1. ZrPtS2Se2, isolated sheet: GGA-PBEsol (remark: doubtful) E_vac − E_VBM 5.83 eV
2. 2H-Si, (10-10) facet, slab thickness 6.7 Å, H-passivated: GGA-PBEsol (remark: doubtful: it includes the strain energy of another functional's geometry) surface energy referenced to the bulk and molecular H2 0.172 J/m^2
3. rocksalt SnSe (space group Fm-3m): DFT-LDA (remark: doubtful: the k-points may have missed a band edge, or a crossing of bands) computed ε(lowest unoccupied) − ε(highest occupied) 0.115 eV
4. bcc V, (110) facet, film thickness 8.4 Å: GGA-PBE DOS within ~0.2 eV of EF 1.580 states/eV per atom
5. BN (space group F-43m), (110) surface, 5.1 Å film: DFT-LDA E_vac − E_VBM 6.83 eV
6. ScAgP2S6 (space group P-31c), isolated sheet, number of layers: 1: DFT-LDA mh* (harmonic average over directions) 0.782 m₀
7. HfZrCN (space group R3m), C(N)^× defect, cell size N_atoms = 28: DFT-LDA DOS within ~0.4 eV of EF 0.232 states/eV per atom
8. Ti2NbAl3 (space group P-3m1): GGA-PBEsol unit-cell parameter a 4.504 Å, c lattice constant 5.481 Å, volumetric mass density 4.649 g/cc, mean distance to the closest neighbouring atom 2.665 Å, minimum atomic pair distance r_min 2.627 Å
9. hexagonal GaN, (10-10) facet, film thickness 5.6 Å: HSE06@PBE E_vac − E_CBM 3.64 eV; vs lab value: electron affinity = 4.06 eV ((10-10) face, scanning tunnelling spectroscopy in vacuum)
10. wurtzite HgS: Stillinger-Weber (force field) atomic volume 25.1 Å3/atom; vs lab value: HgS (F-43m): volume = 25.05 Å³/atom (diffraction)
11. Sb2Se2Te (space group R3m), isolated sheet, layer count 3: DFT-LDA (remark: doubtful) E_vac − E_VBM 5.65 eV
12. wurtzite AlN, (10-10) facet, film thickness 8.1 Å: HSE06 hybrid DFT computed Eg 3.75 eV; vs lab value: bulk AlN (wurtzite, P63mc): band gap = 6.2 eV (298 K)
13. Ni2MnFe (space group P4/mmm): MEAM (force field) (remark: doubtful: it relaxed to a cell whose proportions differ from the given one's by over 8%) elastic tensor component C44 73.41 GPa, Poisson's ratio (Hill) 0.327, isotropic aggregate VP 5.622 km/s, polycrystalline transverse sound velocity 2.853 km/s, Debye temperature from elastic constants 420.6 K
14. TaVNb2O10 (space group Pm): GGA-PBE (remark: doubtful) CBM effective mass 1.67 m₀
15. MgZnSSe (space group I212121): PET-OMat-S+D3(BJ) (machine-learned potential) formation enthalpy -1.05 eV/atom
16. Pd5CdSe (space group P4/mmm), Pt substituting for Pd (11-fold site), 20% Pt: SCAN DOS within ~0.4 eV of EF 0.330 states/eV per atom
17. zincblende GaSb, (110) facet, film thickness 17.3 Å: rVV10 E_vac − E_VBM 4.54 eV; vs lab value: ionisation energy = 4.91 eV ((110) face)
18. ordered Mg0.5Cd0.5O (space group P4/mmm): r2SCAN meta-GGA G_VRH 75.67 GPa, isotropic Young's modulus in the Voigt–Reuss–Hill (VRH) scheme 195.4 GPa, energy of mixing ΔE_mix (reference states: CdO and MgO, both in space group Fm-3m) 166.5 meV per atom, Poisson's ratio (Hill) 0.291, isotropic aggregate VP 6.533 km/s, polycrystalline transverse sound velocity 3.545 km/s
19. ordered GeSb2Se1.5Te2.5 (space group Cm), isolated sheet, number of layers: 1: r2SCAN meta-GGA (remark: doubtful) E_vac − E_VBM 5.89 eV
20. ScGaN2 (space group R-3m), under +1% of biaxial strain in the (0001) plane ({111} on the underlying cubic axes): GGA-PBE computed largest energy gap near the Fermi level 1.459 eV, computed ε(lowest unoccupied) − ε(highest occupied) 1.459 eV
21. B32 LiAl: r²SCAN+D3(BJ) formation enthalpy -0.21 eV/atom; vs lab value: formation enthalpy = -48.1 kJ/mol (298 K)
22. ordered In0.5Ga0.5AlO3 (space group P-3m1), Cd(Al) defect, 1 out of 8: GGA-PBEsol substitutional energy 7.50 eV
23. TiTa2NbC4 (space group P2/m): r2SCAN meta-GGA (remark: doubtful: it includes the strain energy of another functional's geometry) formation enthalpy -0.84 eV/atom
24. GaAl4P3As2 (space group Imm2), (100) surface, 7.9 Å film: GGA-PBE E_vac − E_VBM 5.52 eV
25. CuAl (space group P-6m2), Pb(Cu) defect, 1 out of 18: r2SCAN meta-GGA (remark: doubtful) substitutional energy 3.29 eV
26. Zr3PtSe8, isolated sheet: GGA-PBE (remark: doubtful: it includes the strain energy of another functional's geometry) alloy formation energy referenced to the corresponding PtSe2 and ZrSe2 sheets 68.54 meV per atom
27. PbCdTe2 (space group R-3m), (11-20) surface, 6.6 Å film: GGA-PBE E_vac − E_CBM 4.44 eV
28. Ca2Sb (space group I4/mmm): GGA-PBEsol unit-cell parameter a 4.705 Å, c lattice constant 16.56 Å, volumetric mass density 3.657 g/cc, mean distance to the closest neighbouring atom 3.171 Å, minimum atomic pair distance r_min 3.131 Å; vs lab value: a = 4.67 Å (X-ray diffraction); Ca2Sb (I4mm): density = 3.65 g/cm³ (single crystal)
29. Ti3CN2 (space group P-3m1), Se(N) defect, 1 out of 8: GGA-PBE substitutional energy 4.37 eV
30. ordered Zr0.25Ti0.75O2 (space group Cm), V(Ti)^× defect (site 3 of 3), cell size N_atoms = 36: GGA-PBEsol net spin magnetization integrated over the cell 4 Bohr magnetons, largest atomic spin magnetic moment 0.551 Bohr magnetons
31. ordered Sc0.5In0.25Al0.125Ga0.125N (space group Fmm2): HSE03 (remark: doubtful: it includes the strain energy of another functional's geometry) energy of mixing ΔE_mix (reference states: Sc2InAlN4 and Sc2InGaN4, both in space group Pmm2) -1.357 meV per atom
32. SiO2 (space group P-1), V(O)^× defect (site 2 of 3), supercell of 36 atoms, under oxygen-rich conditions: LAK (remark: doubtful: it includes the strain energy of another functional's geometry) E_f 5.77 eV